DFT results

intermetallic Co₃Pd (P6₃/mmc)
functional: r2SCAN
formation energy: 0.01 eV/atom

As1 Li1 Mn1 O4 (Pc)
functional: r2SCAN+U
formation energy: -1.91 eV/atom

NaClO4 (F-43m)
functional: r2SCAN
density: 1.32 g/cm³
energy above competing phases: 135 meV/atom
cohesive energy: 2.87 eV/atom
measured: NaClO4 (Cmcm): cohesive energy 2.818 eV per atom; NaClO4 (orthorhombic, Cmcm): density 2.5 g/cm³ (single crystal)

sodium manganese oxide Na₃Mn₂O₅ (P-1)
functional: r2SCAN+U
density: 4.02 g/cm³

zinc-blende CuCl (F-43m)
functional: r2SCAN+U
volume: 19.2 Å³/atom
measured: volume 19.90 Å³/atom (diffraction)

cesium thulium zinc telluride CsTmZnTe₃ (Cmcm)
functional: r2SCAN+rVV10
bulk modulus: 24 GPa

H1 Na1 O4 Sc2 (P-3m1)
functional: r2SCAN
density: 3.41 g/cm³
energy above competing phases: 37 meV/atom
cohesive energy: 5.78 eV/atom

cobalt oxide CoO₂ (P-4m2)
functional: r2SCAN+U+rVV10
volume: 11.7 Å³/atom
measured: CoO2 (Cm): volume 10.12 Å³/atom (diffraction)

barium copper oxide BaCuO₂ (Cmcm)
functional: r2SCAN
net magnetic moment: 0.00 μB/atom

cesium lithium chloride Cs₂LiCl₃ (Cmcm)
functional: r2SCAN+rVV10
volume: 30.6 Å³/atom

smithsonite (ZnCO₃)
functional: PBE0
volume: 9.4 Å³/atom
measured: volume 9.39 Å³/atom (diffraction)

Y2MgCu2 (P4/mbm)
functional: PBE
shear modulus: 16 GPa
Young's modulus: 43 GPa

Li2MgGeO4 (P2/m)
functional: r2SCAN+rVV10
net magnetic moment: 0.00 μB/atom

Li2 O3 Si1 (Aem2)
functional: r2SCAN
formation energy: -2.71 eV/atom
measured: Li2 O3 Si1 (Cmc21): formation enthalpy -1648.1 kJ/mol (298 K)

potassium antimonide KSb₂ (C2/m)
functional: r2SCAN
formation energy: -0.40 eV/atom

thulium rhodium boride TmRh₃B (Pm-3m)
functional: PBE
shear modulus: 91.6 GPa
Young's modulus: 237 GPa